B2 MgLa (Pm-3m), [001] axis strained uniaxially by +1% by r2SCAN meta-GGA (remark: without LO-TO splitting) → highest-frequency Γ mode without LO–TO splitting 200 cm⁻¹
Ti3VCN3 (P4mm) by SevenNet-l3i5 (machine-learned potential) (remark: without LO-TO splitting) → highest-frequency Γ mode without LO–TO splitting 671 cm⁻¹
Al3P2As (I-4m2) by DFT (PBEsol) (remark: without LO-TO splitting) → highest-frequency Γ mode without LO–TO splitting 436 cm⁻¹
Nb₂Mo₃ (R-3m) by r2SCAN meta-GGA (remark: without LO-TO splitting) → highest-frequency Γ mode without LO–TO splitting 245 cm⁻¹
L12 TiPd3 (Pm-3m) by DFT (PBEsol) (remark: without LO-TO splitting) → highest-frequency Γ mode without LO–TO splitting 219 cm⁻¹
LiAlGe (F-43m) by PET-OMAD-S (machine-learned potential) (remark: without LO-TO splitting) → highest-frequency Γ mode without LO–TO splitting 332 cm⁻¹
PbSb2O6-type calcium metaantimonate by DFT (PBEsol) (remark: without LO-TO splitting) → highest-frequency Γ mode without LO–TO splitting 648 cm⁻¹
ceria (CeO2) (Fm-3m), -1.5% biaxial strain in the (001) plane by DFT (PBEsol) (remark: without LO-TO splitting) → highest-frequency Γ mode without LO–TO splitting 461 cm⁻¹ [experiment: unstrained CeO2 (fluorite, Fm-3m): highest zone-centre phonon = 465 cm⁻¹]